Simulation summary

PET-MAD-S 1.6+D3(BJ) (machine-learned potential) run on GaAlN₂ in P3m1, (0001)-plane biaxial strain: +2.4% finished: ΔE vs. the undeformed cell = 16.40 meV/atom, average in-plane stress (tensile positive) = 9.772 GPa
PBEsol run on PbPtCo₂O₄ in P2/m finished: density of states N(E) averaged over approximately EF ± 0.2 eV = 0.270 states/eV per atom
r2SCAN run on rock-salt MgS in Fm-3m finished: theoretical direct band gap = 4.666 eV
PBEsol run on HfGeTi₂O₈ in P2, (001)-plane biaxial strain: +1.2% finished: average volume per atom = 11.9 Å3/atom
PBEsol run on K₂SrC₂O₆ in R-3m (remark: doubtful) finished: mh* (harmonic average over directions) = 2.466 m₀
PET-OMat-S (machine-learned potential) run on RuCuAg in I4mm, (110)-plane biaxial strain: +0.5% finished: ΔE vs. the undeformed cell = 0.241 meV/atom, average in-plane stress (tensile positive) = 0.551 GPa
LDA run on PbSnS₂ in P-1 finished: average volume per atom = 23.6 Å3/atom
PW91 run on Ni₄GeSi₃ in R3 (remark: doubtful: it includes the strain energy of another functional's geometry) finished: formation energy from the elements = -0.28 eV atom⁻¹
PBEsol run on Be4CuZn in F-43m finished: average volume per atom = 9.1 Å3/atom
PBE0@PBE run on α-zirconium nitride chloride in Pmmn finished: theoretical Eg = 3.79 eV [experiment: ZrNCl (R-3m): band gap 3.0 eV]
r2SCAN run on Hf₂ZrTaSe₈ in P2/m, +1% [010] uniaxial strain (remark: doubtful) finished: density of states N(E) averaged over approximately EF ± 0.4 eV = 0.246 states/eV per atom
PBEsol run on K₅Cl₄I in R-3m, 1 GPa finished: volume change = -5.053 %
PBE+U run on Ca2Mn2Bi6O13 in Pm finished: formation energy from the elements = -1.96 eV atom⁻¹
AM05 run on CsKAs₂F₁₂ in P-1 finished: theoretical direct band gap = 5.198 eV
PBE run on CuRu in Pm-3m, on the lattice of TiRu finished: magnetic moment per atom = 0.00 μB per atom
PBEsol run on L10 CoPt in P4/mmm, spin polarisation off (remark: doubtful) finished: energy relative to the ferromagnetically initialized state = 272.4 meV per Co atom
PBE run on Ta3Fe5B2 in P4/mbm finished: formation energy from the elements = -0.45 eV atom⁻¹
PBEsol run on Fe₂NiZn in P4/mmm finished: density of states N(E) averaged over approximately EF ± 0.2 eV = 0.658 states/eV per atom, mean Fermi velocity ⟨vF⟩ = 3.720 10⁵ m/s, spin polarization P close to the Fermi level = -32.27 %, highest spin moment of any atom = 2.412 μ_B
SCAN run on zinc-blende ZnS in F-43m, -0.8% [001] uniaxial strain finished: mh* (harmonic average over directions) = 0.392 m₀ [experiment: unstrained ZnS (zincblende, F-43m): hole mass 0.59 m_e (300 K)]
optB86b-vdW run on tetragonal molybdenum dioxide, 5 GPa finished: magnetic moment per atom = 0.64 μB per atom
r2SCAN run on cubic cesium tin bromide finished: mh* (harmonic average over directions) = 0.064 m₀
optB88-vdW run on zinc-blende gallium nitride finished: average volume per atom = 11.9 Å3/atom [experiment: GaN (P63mc): volume 11.52 Å³/atom (diffraction)]
PBEsol run on MgZnSSe in P3m1, +0.8% [0001] uniaxial strain finished: theoretical direct band gap = 1.806 eV
PBE run on w-indium nitride, -2.25% biaxial strain parallel to (11-20), zero out-of-plane strain finished: ΔE vs. the undeformed cell = 14.79 meV/atom, average in-plane stress (tensile positive) = -6.779 GPa